Calculated properties

Q: What does DFT-LDA give for In3 N1 Te3 [P-62m] (remark: doubtful: it includes the strain energy of another functional's geometry)?
A: The formation energy is 0.2 eV per atom.

Q: What does GGA-PBEsol give for ordered PbS0.5Se0.5 [C2/m]?
A: The volume is 27 Å³ per atom.

Task: estimate the PBE+D3 result for LaHO2 [P21/m].
Answer: calculated band gap 4.1 eV

Q: What does PBE+D3(BJ) give for As1 I1 Mo1 [Pnma] (-0.5% (001) biaxial strain)?
A: The density of states within about 0.4 eV of the Fermi level is 0.582 states/eV per atom, the energy relative to the unstrained cell is 0.604 meV/atom and the mean in-plane stress, positive in tension is -0.821 GPa.

Q: What does GGA-PBE give for a sheet of HfPt2SSe5 (+2% uniaxial strain along a shortest lattice vector, other dimensions held) (remark: doubtful)?
A: The ionization energy is 5.6 eV.

Measurements on unstrained F1 Li1 (Fm-3m) find a band gap of 14.2 eV (single crystal, direct).
Task: estimate the PBEsol+D3 result for F1 Li1 (-1% uniaxial deformation along [001]).
Answer: calculated band gap 9.3 eV

Task: estimate the rev-vdW-DF2 result for ordered AgCl0.5I0.5 [Amm2] (remark: doubtful).
Answer: density of states within about 0.2 eV of the Fermi level 0.031 states/eV per atom

Task: estimate the LDA (VWN) result for C3 Hf1 Ta1 V1 [P3m1] (fixed VTaNbC3 cell).
Answer: calculated band gap 0.0 eV

As measured, unstrained Sr2SnO4 (Cmce) has an optical gap of 4.6 eV (roughly, at an unstated temperature, by optical absorption).
Q: What does B3LYP give for Ruddlesden-Popper Sr2SnO4 [I4/mmm] (+2% (100) biaxial strain)?
A: The calculated smallest direct gap is 4.943 eV.

Task: estimate the GLLB-SC result for Ga2 In1 N3 [Cm] (remark: doubtful).
Answer: hole mass (harmonic mean over directions) 0.352 m_e

Task: estimate the PET-OMat-S (machine-learned potential) result for ScVNb2O8 [C222].
Answer: lowest optical phonon at the zone centre (negative if imaginary) 53.10 cm⁻¹

Task: estimate the PBE+D3(BJ) result for ordered InSe0.75S0.25 [P3m1] (+2.4% (0001) biaxial strain).
Answer: strain normal to the (0001) plane -2.192 %

Task: estimate the PBE+D3(BJ) result for ordered AlAs0.5P0.5 [P-4m2] (+1.5% uniaxial deformation along [001]).
Answer: static dielectric constant 11

Q: What does PET-OMAD-S (machine-learned potential) give for ordered Si1.5Ge0.5C [I-4m2] (-3% (001) biaxial strain)?
A: The energy relative to the unstrained cell is 16.19 meV/atom and the mean in-plane stress, positive in tension is -6.498 GPa.

Task: estimate the PET-OMat-S (machine-learned potential) result for Al5 B1 N5 P1 [P3m1] (+1.6% uniaxial deformation along [0001]).
Answer: energy relative to the unstrained cell 2.932 meV/atom and uniaxial stress, positive in tension 5.336 GPa

Q: What does SevenNet-l3i5 (machine-learned potential) give for C1 Se6 Sn2 [C222] (remark: doubtful: it relaxed to a cell whose proportions differ from the given one's by over 8%; without LO-TO splitting)?
A: The highest zone-center phonon is 629 cm⁻¹.

Task: estimate the LAK result for V6GeGa [Pm-3].
Answer: density of states within about 0.2 eV of the Fermi level 1.122 states/eV per atom, spin polarisation near the Fermi level -42.98 % and largest spin moment on one atom 0.341 μB

Q: What does GGA-PBE give for GeZrO3 [Amm2]?
A: The hole mass (harmonic mean over directions) is 0.861 m_e.

Q: What does GFN1-xTB (tight binding) give for ordered Si0.5Ge0.5 [P-3m1]?
A: The hole mass (harmonic mean over directions) is 0.244 m_e.

Q: What does PET-OMat-S (machine-learned potential) give for C5 Pb1 Si5 Sn1 [Cm]?
A: The volume is 14 Å³ per atom.

Q: What does DFT-LDA give for Pt1 S4 V1 [P2/m]?
A: The density of states within about 0.2 eV of the Fermi level is 0.438 states/eV per atom, the spin polarisation near the Fermi level is 71.65 % and the largest spin moment on one atom is 1.007 μB.

Q: What does MACE-MPA-0 (machine-learned potential) give for Al2 Ga1 O6 Sc1 [R3] (+1% uniaxial deformation along [0001])?
A: The energy relative to the unstrained cell is 0.743 meV/atom and the uniaxial stress, positive in tension is 2.454 GPa.

Q: What does r²SCAN give for Cu2 In1 [P63/mmc] (fixed Au2In cell)?
A: The mean distance to the nearest neighbour is 2.806 Å and the mean distance from the Cu site to its first shell of neighbours is 3.041 Å.

Q: What does PET-OMat-S (machine-learned potential) give for Mn1 O3 Zr1 [R-3] (-1.6% uniaxial deformation along [1-100])?
A: The energy relative to the unstrained cell is 1.737 meV/atom and the uniaxial stress, positive in tension is -2.727 GPa.

In the lab, GeS0.5Se0.5 (alloy, Pnma) shows a smallest direct gap of 1.38 eV (polarised absorption and photoreflectance).
Task: estimate the GGA-PBEsol result for ordered GeS0.5Se0.5 [C2/m] (remark: doubtful: the gap is so narrow that the bands may be crossed or inverted).
Answer: calculated smallest direct gap 0.036 eV

Task: estimate the HSE result for Sn2Ge2S7Se [P3m1].
Answer: calculated band gap 0.4 eV

Task: estimate the PBE+U result for GdCo12Cu [Fm-3c].
Answer: largest spin moment on one atom 7.010 μB

Task: estimate the GGA-PBEsol result for ordered Cd0.5Zn0.5Te [P3m1].
Answer: volume 31 Å³ per atom

Experiment gives unstrained SrSe (NaCl type, Fm-3m) an optical gap of 3.73 eV (300 K, absorption edge).
Q: What does GW (G0W0@PBE) give for SrSe [Fm-3m] (on the lattice of SrTe)?
A: The calculated band gap is 3.3 eV.

When LaScO3 (perovskite, Pnma) is measured, the density is 5.786 g/cm³ (from unit-cell volume).
Task: estimate the GGA-PBEsol result for cubic perovskite LaScO3 [Pm-3m].
Answer: density 5.929 g/cm³, mean distance to the nearest neighbour 2.176 Å, lattice constant a 4.019 Å and mean distance from the Sc site to its 6 nearest neighbours 2.010 Å

Task: estimate the PBE+D3(BJ) result for Mo1 S3 Se1 Ta1 [P3m1] (-2% (0001) biaxial strain).
Answer: density of states within about 0.2 eV of the Fermi level 0.453 states/eV per atom, energy relative to the unstrained cell 12.74 meV/atom and mean in-plane stress, positive in tension -5.454 GPa

Task: estimate the GGA-PBEsol result for ordered Hf0.25Zr0.75O2 [Pmm2] (+2% (010) biaxial strain).
Answer: calculated band gap 4.0 eV